{"formula": "TiNi", "sg": "P4/mmm", "measured": "TiNi (P21/m): volume 13.68 Å³/atom (diffraction)", "xc": "DFT (PBEsol)", "mean atomic volume [Å3/atom]": 13.1}
{"formula": "perovskite sodium antimonate", "sg": "Pnma", "measured": "volume 11.21 Å³/atom (diffraction)", "xc": "PET-OMat-S (machine-learned potential)", "mean atomic volume [Å3/atom]": 11.8}
{"formula": "SnSiO4", "sg": "C2221", "xc": "SevenNet-0+D3(BJ) (machine-learned potential)", "mean atomic volume [Å3/atom]": 15.6}
{"formula": "HfTiSi2", "sg": "Pmc21", "xc": "DFT (PBEsol)", "mean atomic volume [Å3/atom]": 15.7}
{"formula": "LaPtSb", "sg": "F-43m", "xc": "DFT (PBEsol)", "mean atomic volume [Å3/atom]": 25.8}
{"formula": "TiSnSe4", "sg": "C2/m", "xc": "rev-vdW-DF2", "mean atomic volume [Å3/atom]": 24.7}
{"formula": "B1 indium nitride", "measured": "InN (P63mc): volume 15.39 Å³/atom (diffraction)", "xc": "rev-vdW-DF2", "mean atomic volume [Å3/atom]": 13.1}
{"formula": "MoRuN2", "sg": "P63/mmc", "xc": "PET-OMat-S (machine-learned potential)", "mean atomic volume [Å3/atom]": 10.0}
{"formula": "BaCd2SbBi", "sg": "P3m1", "xc": "SevenNet-l3i5 (machine-learned potential)", "mean atomic volume [Å3/atom]": 34.9}
{"formula": "Zr2NbCN2", "sg": "Imm2", "xc": "DFT (PBEsol)", "mean atomic volume [Å3/atom]": 11.6}
{"formula": "Nb6CN2", "sg": "P312", "xc": "DFT (PBEsol)", "mean atomic volume [Å3/atom]": 13.3}
{"formula": "Ti2V2SiGe3", "sg": "Fmm2", "xc": "PET-OMat-S (machine-learned potential)", "mean atomic volume [Å3/atom]": 15.1}